First-principles data

Al5Cu2Ni3 (space group C2/m) / SevenNet-0 (machine-learned potential) / atomic volume 13 A^3/atom
AlGaO3 (space group R32), neutral O vacancy (VO) (site 2 of 2), cell size N_atoms = 40 / DFT (PBE) / mean outward NN displacement Δr around the defect -0.097 Å / maximum host-atom displacement 0.341 Å
LaTe3 (space group Cmcm), isolated sheet, 1L nanosheet / vdW-DF-C09 (remark: doubtful) / average DOS within approximately ±0.2 eV of the Fermi level 0.258 states/eV per atom
LiZnSb (space group F-43m) / r2SCAN meta-GGA / lattice parameter a 6.343 Å [experimental value: a = 6.23 Å (powder)]
O6Pb2TaY (space group Amm2), (010) facet, 12.4 Å thin film / DFT (PBE) / mean NN distance 2.065 Å / z_max − z_min of the slab's atomic positions 11.50 Å / closest atom–atom distance 1.794 Å
CoRh (space group P-6m2), (11-20) facet, 6.6 Å thin film / DFT (PBE) / calculated VBM–CBM gap 0.0 eV
C15 Ni2Y, Ag atom occupying a Ni lattice site (AgNi), site fraction 1/16 / DFT (PBE) / ΔE_sub 0.7 eV
PtS2Se2Sn (space group P3m1) / PBE+D3(BJ) / lattice parameter a 3.713 Å
ordered Sb2S1.5Se1.5 (space group Pmc2_1) / PBE+D3(BJ) / atomic volume 25 A^3/atom
IrPtO4 (space group Cmmm), (010) surface, 6.5 Å film / DFT (PBE) / mean NN distance 1.984 Å / z_max − z_min of the slab's atomic positions 5.767 Å / closest atom–atom distance 1.938 Å
ordered In0.5Ga0.5Se (space group P-3m1) / PET-MAD-S 1.6+D3(BJ) (machine-learned potential) / min. optical phonon freq. at Γ (imag. as negative) 18.59 cm-1
Mo2TaW3 (space group Amm2) / EAM (force field) / bulk modulus K 276 GPa
TiMo3S8 (space group P-6m2), neutral Mo vacancy (site 1 of 2), 36-atom cell, from the pure elements / DFT-LDA (remark: doubtful: it includes the strain energy of another functional's geometry) / energy of formation 7.1 eV
NiCuAl2 (space group P4/mmm), (110) surface, 10.2 Å film / DFT (PBEsol) / average DOS within approximately ±0.2 eV of the Fermi level 0.339 states/eV per atom
C40 NbSi2 (space group P6_222), (0001) facet, 10.9 Å thin film / PET-OMat-S (machine-learned potential) / γ_surf 1.9 J/m^2
HfTi4N5 (space group R-3m), neutral N vacancy (site 2 of 3), 40-atom cell, from the pure elements / MACE-MPA-0 (machine-learned potential) / energy of formation 3.0 eV